Lattice constant a: calculated and measured

LiBiF6 (R-3)
- calculated, DFT (PBEsol): 5.187 Å
- calculated, DFT (PBE): 5.38 Å
- experiment: 5.181 Å (diffraction)
- experiment: 5.18 Å (powder)

Rb2NaCrF6 (Fm-3m)
- calculated, DFT (PBE): 8.562 Å
- calculated, PBE+U: 8.592 Å
- calculated, r2SCAN meta-GGA: 8.393 Å
- calculated, HSE06 hybrid DFT: 8.477 Å
- experiment: 8.418 Å (diffraction)

NaTl-type LiCd (Fd-3m)
- calculated, DFT (PBE): 6.718 Å
- calculated, DFT (PBEsol): 6.598 Å
- experiment: 6.69 Å (NaTl type)
- experiment: 6.687 Å (B32 (NaTl type))

Cs2TiCl6 (Fm-3m)
- calculated, r2SCAN meta-GGA: 10.31 Å
- calculated, DFT (PBEsol): 10.18 Å
- calculated, DFT (PBE): 10.57 Å
- experiment: 10.235 Å (powder X-ray diffraction)

Mn3InN (Pm-3m)
- calculated, DFT (PBEsol): 3.821 Å
- experiment: 4.021 Å (cubic, 298 K)
- experiment: 4.029 Å (295 K)

GeAs2Te4 (R-3m)
- calculated, r2SCAN+rVV10: 4.085 Å
- calculated, rev-vdW-DF2: 4.122 Å
- calculated, rVV10: 4.197 Å
- experiment: 4.083 Å (trigonal)

Nd2O2S (P-3m1)
- calculated, DFT (PBE): 3.95 Å
- calculated, DFT (PBEsol): 3.887 Å
- experiment: 3.946 Å (powder XRD)

CePd2Ga2 (P4/nmm)
- calculated, DFT (PBEsol): 4.194 Å
- experiment: 4.425 Å (polycrystal, 295 K, powder XRD)